DFT results

When LiMgPtSn [F-43m] is calculated with PBEsol, the density of states within about 0.2 eV of the Fermi energy is 0.270 states/eV per atom, the mean carrier speed at the Fermi energy is 9.734 10⁵ m/s, the Drude ħω_p (rms average over x, y and z) is 6.545 eV and the direction-averaged resistivity scaling figure of merit (ρ0λ) is 11.69 10⁻¹⁶ Ω m².

When Zr2N2O [I4/mmm] is calculated with r2SCAN, the unit-cell parameter a is 4.013 angstrom, the c-axis lattice parameter is 11.05 angstrom, the ρ is 4.226 g/cm3, the mean NN distance is 2.042 angstrom and the mean Zr–neighbor distance (5 nearest neighbors) is 2.121 angstrom.

When GaBAsSb [Cc] is calculated with HSE06, the me* is 0.25 m0.

We ran HISS on hexagonal intermetallic Ni2Ir [P-6m2, hexagonal] (remark: doubtful: the cell isn't fully relaxed) and found that its V/N is 12.6 Å³ per atom.

We ran PBEsol on orthorhombic calcium peroxide [Cmcm, orthorhombic] (on the lattice of SrO2) and found that its theoretical direct band gap is 2.824 eV.

We ran r2SCAN on Bi2AsS2 [C2/m] and found that its unit-cell parameter a is 10.98 angstrom, its lattice parameter b is 4.075 angstrom, its c-axis lattice parameter is 12.89 angstrom, its ρ is 6.961 g/cm3, its mean NN distance is 2.558 angstrom and its interaxial angle β in the conventional cell is 112.8 °.

We ran PBEsol on cubic rubidium sodium calcium fluoride (Rb2NaCaF6) [Fm-3m, cubic] (at 3 GPa) (remark: doubtful: a missing or small moment may come from starting with too little spin, or none) and found that its density of states within about 0.2 eV of the Fermi energy is 1.924 states/eV per atom.

We ran PET-MAD-S 1.6 (machine-learned potential) on trigonal yttrium silver telluride (YAgTe2) [P-3m1, trigonal] (remark: without LO-TO splitting) and found that its highest phonon wavenumber at q = 0 (without LO–TO splitting) is 184 cm-1.

When hexagonal gold aluminum sulfide (AuAlS2) [P6_3/mmc, hexagonal] is calculated with r2SCAN, the V/N is 19.4 Å³ per atom.

We ran PBEsol on gahnite (zinc aluminate) (remark: without LO-TO splitting) and found that its highest phonon wavenumber at q = 0 (without LO–TO splitting) is 751 cm-1. Experimentally, it has a highest zone-centre phonon of 758 cm⁻¹ (single crystal, Raman).

When rhombohedral BiSe3Si [R-3, rhombohedral] is calculated with rVV10, the E_f is -0.39 eV per atom.

When monoclinic Ag2GeS3SeZn [Cm, monoclinic] is calculated with r2SCAN, the V/N is 22.2 Å³ per atom.

We ran HSE06 on tetragonal intermetallic PdAuAgIn [I-4m2, tetragonal] (-3.6% biaxial strain in the (100) plane) (remark: without LO-TO splitting) and found that its highest phonon wavenumber at q = 0 (without LO–TO splitting) is 176 cm-1.

When orthorhombic intermetallic CaIrAu [Imma, orthorhombic] is calculated with PET-OMAD-S (machine-learned potential), the Voigt–Reuss–Hill shear modulus is 56.24 GPa, the VRH-averaged elastic modulus E is 148.3 GPa, the VRH Poisson's ratio is 0.318, the longitudinal sound velocity vl (polycrystalline) is 4.083 km/s, the vt (polycrystal) is 2.108 km/s and the Debye temperature from elastic constants is 264.4 K.

We ran HSE06 on monoclinic MgPb4S2SeTe2 [C2/m, monoclinic] and found that its E_f is -0.63 eV per atom.

When monoclinic zirconium dioxide [C2/m, monoclinic] is calculated with r2SCAN, the V/N is 14.9 Å³ per atom. In experiments on ZrO2 (P21/c), the volume is 11.88 Å³/atom (diffraction).

We ran HSE06 on tetragonal lutetium scandium vanadium oxide (LuScV2O8) [I-4m2, tetragonal] and found that its V/N is 12.2 Å³ per atom.

When trigonal lithium fluorosilicate [P-31m, trigonal] is calculated with vdW-DF2, the V/N is 9.5 Å³ per atom.

We ran r2SCAN on tetragonal Al3NP2 [P-4m2, tetragonal] and found that its unit-cell parameter a is 3.626 angstrom, its c-axis lattice parameter is 15.02 angstrom, its ρ is 2.638 g/cm3, its mean NN distance is 2.164 angstrom, its distance from nitrogen to the closest atom in its first coordination shell is 2.014 angstrom and its longest N bond length in the first coordination shell is 2.019 angstrom.

When monoclinic Br3FHRb5 [Cm, monoclinic] is calculated with HSE06, the V/N is 35.8 Å³ per atom.

When trigonal GeSi5 [P3m1, trigonal] (-0.75% biaxial strain in the (0001) plane) is calculated with PBEsol on HSE06 bands with spin–orbit coupling, the directionally averaged hole mobility at 300 K is 1454 cm²/(V s), the mean μp within the strained plane at T = 300 K is 1924 cm²/(V s) and the μp normal to the strained plane at 300 K is 513.7 cm²/(V s).

When tetragonal beryllia [P4_2/mnm, tetragonal] (+4.5% uniaxial strain along [100], other dimensions held) is calculated with LDA (remark: without LO-TO splitting), the highest phonon wavenumber at q = 0 (without LO–TO splitting) is 961 cm-1. Experiment gives unstrained BeO (bromellite, P63mc) a highest zone-centre phonon of 1097 cm⁻¹ (Raman).

When Ba5In [P4/mmm] (+1.2% biaxial strain in the (100) plane) is calculated with HSE06, the lowest Γ-point phonon frequency excluding acoustic modes (imaginary reported as negative) is 20.65 cm-1.

When LiBaSrCuO4 [Pmmm] is calculated with MS-PBEl, the directionally averaged hole effective mass (harmonic mean) is 1.097 m0.

We ran optPBE-vdW on tetragonal intermetallic VRhIn [P4/nmm, tetragonal] and found that its V/N is 17.0 Å³ per atom.

We ran r2SCAN on orthorhombic beryllium palladium oxide (Be2PdO4) [Cmmm, orthorhombic] and found that its directionally averaged hole effective mass (harmonic mean) is 2.002 m0.

When tetragonal As2LuO8Sc [I-4m2, tetragonal] is calculated with r2SCAN, the lowest Γ-point phonon frequency excluding acoustic modes (imaginary reported as negative) is 91.71 cm-1.

When orthorhombic ordered In0.5Ga0.5Sb [Pmn2_1, orthorhombic] is calculated with PBEsol, the lowest Γ-point phonon frequency excluding acoustic modes (imaginary reported as negative) is 26.91 cm-1, the directionally averaged lattice thermal conductivity κL at 300 K is 8.800 W/mK and the average lattice thermal conductivity of the isotopically pure crystal at 300 K is 8.865 W/mK. As measured, In0.5Ga0.5Sb (alloy, F-43m) has a thermal conductivity of 0.053 W/(cm K) (polycrystal, 300 K).

We ran PET-MAD-S 1.6 (machine-learned potential) on tetragonal intermetallic MgCdCu [P4/nmm, tetragonal] and found that its lowest Γ-point phonon frequency excluding acoustic modes (imaginary reported as negative) is 68.70 cm-1.

We ran r²SCAN+D3(BJ) on rhombohedral indium telluride (In3Te4) [R-3m, rhombohedral] (-0.5% biaxial strain in the (0001) plane) and found that its V/N is 30.9 Å³ per atom.

When rhombohedral intermetallic Sc2Ru3Ni [R-3m, rhombohedral] is calculated with r2SCAN, the density of states within about 0.2 eV of the Fermi energy is 0.613 states/eV per atom, the Drude ħω_p (rms average over x, y and z) is 3.500 eV, the ab-plane unscreened plasma frequency is 4.124 eV, the intraband plasma energy for polarisation parallel to the c axis is 1.655 eV, the direction-averaged resistivity scaling figure of merit (ρ0λ) is 17.53 10⁻¹⁶ Ω m² and the ρλ perpendicular to the c-axis is 12.73 10⁻¹⁶ Ω m².

We ran HSE06 on monoclinic HfNbO7Si2 [C2, monoclinic] and found that its density of states within about 0.4 eV of the Fermi energy is 0.241 states/eV per atom.